Simulation summary

SbAsO3, sheet by MGGAC → computed widest band gap in the vicinity of the Fermi level 4.962 eV, computed gap between the highest occupied and lowest unoccupied levels 4.962 eV
Cd4HgS3Te2 (space group Cm) by HSE06 → computed widest band gap in the vicinity of the Fermi level 0.356 eV, computed gap between the highest occupied and lowest unoccupied levels 0.356 eV
Hf2S3Se (space group P3m1) by LDA → computed widest band gap in the vicinity of the Fermi level 0.483 eV, computed gap between the highest occupied and lowest unoccupied levels 0.483 eV
ordered W0.5Mo0.5S0.25Se1.75 (space group P3m1, #156) by rev-vdW-DF2 → computed widest band gap in the vicinity of the Fermi level 0.618 eV, computed gap between the highest occupied and lowest unoccupied levels 0.618 eV
Cd5MgTe6 (space group P2, #3), zinc-for-cadmium substitution (site 3 of 3), 1-in-10 replacement by evGW0@r2SCAN → computed widest band gap in the vicinity of the Fermi level 1.869 eV, computed gap between the highest occupied and lowest unoccupied levels 1.869 eV
BiAs2S4 (space group P1), Te substituting for As (site 4 of 4), 1 in 8 by HSE06 → computed widest band gap in the vicinity of the Fermi level 0.916 eV, computed gap between the highest occupied and lowest unoccupied levels 0.815 eV, M_tot per cell 1 μB, highest spin moment of any atom 0.420 μB
Al3Ga2ScN6 (space group P3m1, #156) by HSE06 → computed widest band gap in the vicinity of the Fermi level 3.959 eV, computed gap between the highest occupied and lowest unoccupied levels 3.959 eV
ordered GaTe0.375Se0.625 (space group Pm, #6), chlorine-for-tellurium substitution (site 1 of 3), 1-in-6 replacement by HSE06+D3(BJ) (remark: doubtful) → computed widest band gap in the vicinity of the Fermi level 0.520 eV
rhombohedral LaGaO3 (space group R-3c) by HSE06 → computed widest band gap in the vicinity of the Fermi level 5.471 eV, computed gap between the highest occupied and lowest unoccupied levels 5.471 eV [experiment: LaGaO3 (Pnma): band gap = 4.4 eV]
orthorhombic CuGeO3 (space group Pmma, #51), niobium-for-germanium substitution, 1-in-6 replacement by HSE12s (remark: not the ground state; doubtful: the moment doesn't fit the electron count, so bands are partly filled on this k-mesh) → computed widest band gap in the vicinity of the Fermi level 4.107 eV, computed gap between the highest occupied and lowest unoccupied levels 0.000 eV, M_tot per cell 5.5 μB, highest spin moment of any atom 0.833 μB [experiment: undoped CuGeO3 (orthorhombic chain germanate, Pmma): band gap = 3.5 eV (optical absorption)]
WO3 (space group P-421m, #113), germanium-for-tungsten substitution, 1-in-8 replacement by DSH (remark: doubtful) → computed widest band gap in the vicinity of the Fermi level 1.947 eV [experiment: undoped WO3 (phase not stated): band gap = 2.7 eV (indirect, approximate)]
BiCa2SbO6 (space group R-3, #148) by HSE06 → computed widest band gap in the vicinity of the Fermi level 3.759 eV, computed gap between the highest occupied and lowest unoccupied levels 3.759 eV
Pb3SSeTe (space group C2/m, #12), fluorine-for-sulfur substitution, 1-in-6 replacement by HSE06 → computed widest band gap in the vicinity of the Fermi level 0.634 eV, computed gap between the highest occupied and lowest unoccupied levels 0.000 eV
Sn3ZrS6Se2 (space group P3m1, #156) by HSE06+D3(BJ) → computed widest band gap in the vicinity of the Fermi level 1.179 eV, computed gap between the highest occupied and lowest unoccupied levels 1.179 eV
Ru2SrO6 (space group P-31m, #162), platinum-for-ruthenium substitution, 1-in-6 replacement by revM11 → computed widest band gap in the vicinity of the Fermi level 5.283 eV, computed gap between the highest occupied and lowest unoccupied levels 5.283 eV [experiment: undoped Ru2SrO6 (P-31m): band gap = 0.4 eV (single crystal, 10 K, Ru L3 RIXS)]
ZnNi4O5 (space group C2/m, #12), neutral missing oxygen atom (next to 4 Ni and 2 Zn), 30-atom simulation cell by HSE12s (remark: not the ground state; doubtful) → computed widest band gap in the vicinity of the Fermi level 1.933 eV